Simulation summary

Task: estimate the SevenNet-0 (machine-learned potential) result for CuNbO<sub>3</sub> (R-3c).
Answer: formation energy -1.84 eV per atom

Task: estimate the HSE06@PBE result for the (11-20) face of KTlBr<sub>2</sub> (P-3m1) (film thickness 9.0 Å).
Answer: ionization energy 6.15 eV

Task: estimate the GGA-PBE result for a substitutional oxygen impurity at the nitrogen site (next to 2 Ge and 1 Si) in ordered Ge<sub>1.5</sub>Si<sub>1.5</sub>N<sub>4</sub> (P-6) (substituted fraction x = 1/16).
Answer: substitution energy -0.28 eV

Q: What does GGA-PBEsol give for GaAs (gallium(III) arsenide) (P3m1)?
A: The lattice constant a is 3.994 Å and the lattice constant c is 6.582 Å.

Task: estimate the r²SCAN+rVV10 result for Pd<sub>2</sub>Si (palladium silicide) (P31m).
Answer: density of states within about 0.4 eV of the Fermi level 0.193 states/eV per atom

Task: estimate the revPBE result for the (110) face of NiCuSi (F-43m) (film thickness 7.6 Å).
Answer: density of states within about 0.2 eV of the Fermi level 0.471 states/eV per atom

Q: What does HSE06@PBE give for calcite-type GaBO3 (R-3c)?
A: The computed widest gap near the Fermi level is 6.105 eV and the computed gap between filled and empty levels is 6.105 eV.

Task: estimate the SCAN result for a neutral Cl vacancy (2-fold site) in ZrCl4 (P2/c) (30-atom cell, Zr-rich) (remark: doubtful: it includes the strain energy of another functional's geometry).
Answer: formation energy 1.37 eV

Q: What does MACE-MPA-0 (machine-learned potential) give for SnSi<sub>2</sub>O<sub>6</sub> (C222)?
A: The volume is 16.5 Å³ per atom.

Task: estimate the LDA result for WMoN2 (P3m1).
Answer: density of states within about 0.4 eV of the Fermi level 0.371 states/eV per atom

Q: What does GGA-PBE give for InSi<sub>2</sub>VO<sub>8</sub> (I-4m2)?
A: The lattice constant a is 6.478 Å and the lattice constant c is 5.986 Å.

Q: What does GGA-PBEsol give for the (110) face of rock-salt scandium monosulfide (film thickness 7.3 Å)?
A: The density of states within about 0.2 eV of the Fermi level is 0.552 states/eV per atom.

Q: What does GGA-PBE give for trigonal InAlBAs3 (#156)?
A: The lattice constant a is 3.938 Å and the lattice constant c is 9.900 Å.

Q: What does PET-MAD-S 1.6 (machine-learned potential) give for ScZr<sub>3</sub>Si<sub>4</sub> (Imm2)?
A: The formation energy is -0.96 eV per atom.

Task: estimate the MACE-MPA-0 (machine-learned potential) result for Cd<sub>3</sub>In<sub>2</sub>SnO<sub>8</sub> (Cm).
Answer: shear modulus (Hill average) 30.89 GPa, Young's modulus (Hill average) 85.19 GPa, highest zone-centre vibration of the computed cell 605.8 cm⁻¹, Poisson's ratio (Hill average) 0.379, longitudinal speed of sound in a polycrystal 4.939 km/s and transverse speed of sound in a polycrystal 2.181 km/s

Q: What does PBE+D3(BJ) give for As2Se3 (C2/m)?
A: The lattice constant a is 13.21 Å, the lattice constant b is 3.746 Å, the lattice constant c is 9.258 Å, the density is 5.640 g/cm³, the mean distance to the nearest neighbour is 2.537 Å and the β of the conventional cell is 96.07 °.
Experimentally, As2Se3 (C2/m) has a = 13.37, b = 3.73, c = 9.31 Å (powder, diffraction, on the paper's own axes). Experimentally, As2Se3 (amorphous) has a density of 4.62 g/cm³ (290 K).

Task: estimate the r²SCAN+D3(BJ) result for NaTaO<sub>3</sub> (sodium tantalum oxide) (R-3).
Answer: computed band gap 5.25 eV
Experiment gives NaTaO3 (perovskite, Pnma) a band gap of 4.0 eV (approximate).

Task: estimate the LDA result for GeCSi<sub>10</sub> (Cm) (remark: doubtful: the gap is so narrow that the bands may be inverted).
Answer: electron effective mass 0.29 electron masses

Task: estimate the LDA result for YSc<sub>4</sub>N<sub>5</sub> (I4/m) (remark: doubtful: it includes the strain energy of another functional's geometry).
Answer: formation energy -2.30 eV per atom

Q: What does LDA give for Mg<sub>2</sub>CdZn<sub>3</sub>O<sub>6</sub> (R3)?
A: The electron effective mass is 0.21 electron masses.

Task: estimate the GGA-PBEsol result for a neutral Al vacancy in AuGaAl (R-3m) (24-atom cell, from the pure elements) (remark: doubtful).
Answer: formation energy 1.62 eV

Task: estimate the HSE result for ordered InSb<sub>0.5</sub>P<sub>0.5</sub> (P-4m2) (remark: doubtful: it includes the strain energy of another functional's geometry).
Answer: energy of mixing from InP and InSb in the F-43m structure 52.36 meV/atom

Q: What does GGA-PBE give for the (001) face of rutile-type zirconium oxide (film thickness 4.8 Å)?
A: The electron affinity is 1.94 eV.
As measured, ZrO2 (phase not stated) has an electron affinity of 2.5 eV.

Task: estimate the PBE+D3(BJ) result for a neutral S interstitial in Sn2Pt2S7Se (P3m1) (36-atom cell).
Answer: largest shift of a host atom 0.513 Å

Q: What does r²SCAN give for the (11-20) face of Al<sub>3</sub>PAs<sub>2</sub> (P3m1) (film thickness 7.9 Å)?
A: The electron affinity is 4.28 eV.

Q: What does GGA-PBE give for YHfNi4 (F-43m)?
A: The formation energy is -0.40 eV per atom.

Task: estimate the GGA-PBEsol result for the (0001) face of TaNb<sub>2</sub>Ru<sub>9</sub> (P-3m1) (film thickness 20.0 Å).
Answer: surface energy 2.59 J/m²

Task: estimate the GGA-PBEsol result for Ge substituting for As (site 2 of 6) in InGa5As6 (Pm) (1 in 24).
Answer: lattice constant a 7.021 Å, lattice constant b 4.048 Å, lattice constant c 9.928 Å, mean distance from the doped site to its 4 nearest neighbours 2.422 Å and change in volume per atom 0.016 %

Task: estimate the r²SCAN result for FeNiPt<sub>2</sub> (P4/mmm).
Answer: density of states within about 0.4 eV of the Fermi level 0.653 states/eV per atom, spin polarisation near the Fermi level -57.61 % and largest spin moment on one atom 3.413 μB

Task: estimate the GGA-PBE result for the (001) face of open-framework silicon (Si24) (H-terminated 19.1 Å slab).
Answer: electron affinity 3.87 eV

Task: estimate the r²SCAN result for In2AlSb3 (I-4m2).
Answer: computed widest gap near the Fermi level 0.613 eV and computed gap between filled and empty levels 0.613 eV

Q: What does GGA-PBEsol give for Ga7AlSbP2As5 (Pm)?
A: The volume is 22.7 Å³ per atom.